BeSe2 (Pa-3), P = 2 GPa
functional: r2SCAN
cell volume per atom: 17.0 Å³ per atom

C6H14N2O10 (P-1)
functional: r2SCAN+D4
cell volume per atom: 8.2 Å³ per atom
experiment: volume 8.50 Å³/atom (93 K, diffraction)

Cu2K4PSb (Amm2)
functional: PBEsol
cell volume per atom: 28.7 Å³ per atom

CdI2-type magnesium diiodide
functional: rev-vdW-DF2
cell volume per atom: 34.2 Å³ per atom
experiment: volume 34.18 Å³/atom (150 K, diffraction)

F6GeIn2 (C2/m)
functional: PET-OMat-S (machine-learned potential)
cell volume per atom: 18.5 Å³ per atom

Ga2Al6P6BiSb (Cm), at 1.5 GPa
functional: PET-OMAD-S (machine-learned potential)
cell volume per atom: 22.0 Å³ per atom

Pd3S (Cmcm), -1.5% [100] uniaxial strain
functional: HISS
cell volume per atom: 15.6 Å³ per atom

ErS2Tl (R-3m)
functional: HSE06
cell volume per atom: 25.9 Å³ per atom
experiment: volume 25.43 Å³/atom (diffraction)

AuInPd4 (C2/m), -1.6% (001) biaxial strain
functional: PET-OMAD-S (machine-learned potential)
cell volume per atom: 15.5 Å³ per atom

MoO6Pb3 (C2/m), -3% (001) biaxial strain
functional: PET-MAD-S 1.6 (machine-learned potential)
cell volume per atom: 15.1 Å³ per atom

HfI2Se (R3m)
functional: PBEsol
remark: doubtful: it relaxed to a cell whose proportions differ from the given one's by over 8%
cell volume per atom: 32.5 Å³ per atom

Co2PtW (P4/mmm)
functional: AM05
cell volume per atom: 12.5 Å³ per atom

CoNi4 (I4/m)
functional: PBEsol
cell volume per atom: 10.4 Å³ per atom

CdMg3Se4 (I-42m)
functional: r2SCAN
cell volume per atom: 26.8 Å³ per atom

AlCrLa2O6 (P4/mmm)
functional: r2SCAN
remark: not the ground state
cell volume per atom: 11.3 Å³ per atom

Al5CoRu5Ta (I-4m2)
functional: PET-OMat-S (machine-learned potential)
cell volume per atom: 13.7 Å³ per atom

Cu14MnSn (P4/mmm)
functional: r2SCAN
cell volume per atom: 12.3 Å³ per atom

CuPtRhTi (Pmmm)
functional: SG4
cell volume per atom: 13.6 Å³ per atom

yttrium monoselenide (YSe) (F-43m)
functional: SevenNet-l3i5 (machine-learned potential)
cell volume per atom: 33.3 Å³ per atom
experiment: YSe (Fm-3m): volume 23.76 Å³/atom (diffraction)

Ba3CaSe2Te2 (Imm2)
functional: PBEsol
cell volume per atom: 36.0 Å³ per atom

C8H24Ga2N2 (P2_1/c)
functional: vdW-DF3-opt1
cell volume per atom: 8.6 Å³ per atom

Al2LuPt2 (P4/nmm), -1% [110] uniaxial strain
functional: PET-OMat-S (machine-learned potential)
cell volume per atom: 18.0 Å³ per atom

CoNi4Al5 (P3m1), -3.6% biaxial strain in the (0001) plane
functional: PBEsol
cell volume per atom: 11.9 Å³ per atom

Sb2GaPAs2 (Imm2)
functional: MACE-MPA-0 (machine-learned potential)
remark: doubtful: it relaxed to a cell whose proportions differ from the given one's by over 8%
cell volume per atom: 28.9 Å³ per atom

GaMgRu (Amm2)
functional: r2SCAN
cell volume per atom: 14.8 Å³ per atom

CrB-type niobium monoboride
functional: OFR2
cell volume per atom: 11.3 Å³ per atom
experiment: volume 11.39 Å³/atom (diffraction)

HRhS2 (Pmn2_1)
functional: r2SCAN+D3(BJ)
cell volume per atom: 15.6 Å³ per atom

BaLa2MgS5 (I4/mcm)
functional: r2SCAN
cell volume per atom: 25.0 Å³ per atom

HgGeSe (P21/m)
functional: PBEsol
cell volume per atom: 23.7 Å³ per atom

Ag3Pt2 (I4/mmm)
functional: HSE06
cell volume per atom: 16.4 Å³ per atom

Cu6Ti5W (Cmmm)
functional: r2SCAN
cell volume per atom: 14.1 Å³ per atom

CaInLaLi (F-43m)
functional: PBEsol
cell volume per atom: 28.4 Å³ per atom